First-principles data

When LaIr3 (space group R-3m, #166) is calculated with BEEF-vdW, the enthalpy of formation is -0.54 eV/atom.

Experimentally, BiI3 (R-3) has a formation enthalpy of -150 kJ/mol, or -0.389 eV/atom (298 K). When rhombohedral bismuth triiodide (space group R-3, #148) is calculated with AM05 (remark: it relaxed far from the starting structure), the enthalpy of formation is -0.47 eV/atom.

Experiment gives CaF2 (Fm-3m) a formation enthalpy of -1219.6 kJ/mol, or -4.2134 eV/atom. When cubic calcium fluoride is calculated with optB88-vdW, the enthalpy of formation is -4.20 eV/atom.

We ran r2SCAN meta-GGA on copper(I) thiocyanate (space group Pbca, #61) and found that its enthalpy of formation is 0.14 eV/atom.

When iridium diselenide (space group Pnma, #62) is calculated with BLYP, the enthalpy of formation is -0.29 eV/atom.

In the lab, UO3 (P21) shows a formation enthalpy of -292.6 kcal/mol (β, 298 K, solution calorimetry). We ran DFT (PBE) on β-uranium(VI) oxide and found that its enthalpy of formation is -2.96 eV/atom.

We ran revTPSS on K4Nb2S11 (space group Pca21) and found that its enthalpy of formation is -0.96 eV/atom.

In experiments on NdPt2 (Fd-3m), the formation enthalpy is -293.8 kJ/mol (powder, direct synthesis calorimetry). When NdPt2 (space group Fd-3m) is calculated with AM05, the enthalpy of formation is -1.03 eV/atom.

Experimentally, BiSI (Pnma) has a formation enthalpy of -120 kJ/mol (at 298 K, by electromotive force measurements). We ran r2SCAN meta-GGA on demicheleite-(I) (bismuth sulfoiodide) and found that its enthalpy of formation is -0.49 eV/atom.

When LaV2Al20 (space group Fd-3m, #227) is calculated with r2SCAN meta-GGA, the enthalpy of formation is -0.22 eV/atom.

We ran optB88-vdW on LaAgSb2 (space group P4/nmm, #129) and found that its enthalpy of formation is -0.75 eV/atom.

We ran DFT (PBEsol) on wurtzstannite copper cadmium germanium sulfide and found that its enthalpy of formation is -0.43 eV/atom.

When Pb3BiV3O12 (space group Cc, #9) is calculated with revPBE+D3, the enthalpy of formation is -1.82 eV/atom.

In the lab, K2Se (Fm-3m) shows a formation enthalpy of -1.29 eV/atom (CaF2 structure (C1), 298 K). When antifluorite K2Se (space group Fm-3m) is calculated with DFT (PBEsol), the enthalpy of formation is -1.09 eV/atom.

We ran vdW-DF2 on LiBa4Ga5Se12 (space group P-421c) and found that its enthalpy of formation is -1.26 eV/atom.

In experiments on PbSe (Fm-3m), the formation enthalpy is -99.26 kJ/mol, or -0.5144 eV/atom (powder, oxide-melt solution calorimetry). We ran r²SCAN+D4 on rock-salt PbSe (space group Fm-3m) and found that its enthalpy of formation is -0.68 eV/atom.